{"formula": "ordered InP0.4As0.6", "sg": "Imm2, No. 44", "xc": "GFN1-xTB (tight binding)", "lowest ω_opt(Γ) (< 0 if imaginary) [cm⁻¹]": 14.63}
{"formula": "Ge3SSeTe", "sg": "Cm, No. 8", "xc": "PET-OMAD-S (machine-learned potential)", "volume [Å³ per atom]": 23}
{"formula": "lead titanate", "sg": "R3m, No. 160", "xc": "PBEsol", "a-axis lattice constant [Å]": 5.561, "cell length c [Å]": 6.897, "mass per unit volume [g/cm^3]": 8.174, "mean NN distance [Å]": 1.996, "shortest O–neighbor distance in the first coordination shell [Å]": 1.868, "d_max from O to its first coordination shell [Å]": 2.102, "lab value": "PbTiO3 (P4mm): density = 7.9 g/cm³ (single crystal)"}
{"formula": "zirconium tetrabromide", "sg": "P2/c, No. 13", "case": "+1.5% biaxial strain in the (001) plane", "xc": "optB86b-vdW", "remark": "doubtful: the k-points may have missed a band edge, or a crossing of bands", "electron band mass [m_e]": 3.17}
{"formula": "Pd6ZnBBi", "sg": "P-6", "xc": "SevenNet-l3i5 (machine-learned potential)", "G_VRH [GPa]": 14.60, "isotropic Young's modulus in the Voigt–Reuss–Hill (VRH) scheme [GPa]": 42.32, "c11 [GPa]": 146.5, "c12 [GPa]": 140.7, "c13 [GPa]": 129.7, "c33 [GPa]": 162.1}
{"formula": "BST50", "sg": "Cm, No. 8", "case": "+1% uniaxial strain along [100]", "xc": "PBEsol", "calculated bandgap energy [eV]": 2.0, "lab value": "BaSrTi2O6 (alloy, Pm-3m): band gap = 3.46 eV (film, optical absorption edge)"}
{"formula": "Cd3MnAs2I2", "sg": "P3m1, No. 156", "xc": "PBEsol", "a-axis lattice constant [Å]": 4.461, "cell length c [Å]": 14.82, "mass per unit volume [g/cm^3]": 5.175, "mean NN distance [Å]": 2.611, "shortest As–neighbor distance in the first coordination shell [Å]": 2.398, "d_max from As to its first coordination shell [Å]": 2.580}
{"formula": "ErFe4Al8", "sg": "I4/mmm, No. 139", "xc": "PBE", "volume [Å³ per atom]": 15}
{"formula": "FeNiH4", "sg": "Cmmm", "xc": "PBEsol", "ΔH_f [eV per atom]": 0.0}
{"formula": "MnFePt2", "sg": "I-4m2, No. 119", "case": "-0.5% uniaxial strain along [001]", "xc": "RPBE", "net spin moment [μB/atom]": 0.1}
{"formula": "FeMn2Pt", "sg": "Pmmm, No. 47", "xc": "PBE", "remark": "not the ground state; doubtful", "electronic density of states near the Fermi level (within about 0.2 eV) [states/eV per atom]": 0.997, "average Fermi velocity [10⁵ m/s]": 3.074, "spin polarisation near the Fermi level [%]": 41.52, "max. atomic spin moment m_s [Bohr magnetons]": 1.389}
{"formula": "In5C3N", "sg": "P6_3mc, No. 186", "xc": "PBEsol+D3(BJ)", "remark": "doubtful: it includes the strain energy of another functional's geometry", "ΔH_f [eV per atom]": 0.8}